First-principles data

CaMnSi (P4/nmm) by r2SCAN+rVV10 => maximum local magnetic moment 3.73 μ_B, magnetic polarization J 0.00 T, FM stabilisation energy against the most favourable competing order -299 meV per magnetic atom [measured: ordered moment 2.84 μB (powder, for Mn, neutron diffraction)]
Mn2VO4 (#74) by r2SCAN meta-GGA => maximum local magnetic moment 3.90 μ_B, magnetic polarization J 0.00 T, FM stabilisation energy against the most favourable competing order -45 meV per magnetic atom
Na5Cr3O8 (C2) by r2SCAN+U => maximum local magnetic moment 2.42 μ_B, magnetic polarization J 0.49 T, FM stabilisation energy against the most favourable competing order 11 meV per magnetic atom
Fe2AuF3 (C2) by r2SCAN meta-GGA => maximum local magnetic moment 3.33 μ_B, magnetic polarization J 0.00 T, FM stabilisation energy against the most favourable competing order -14 meV per magnetic atom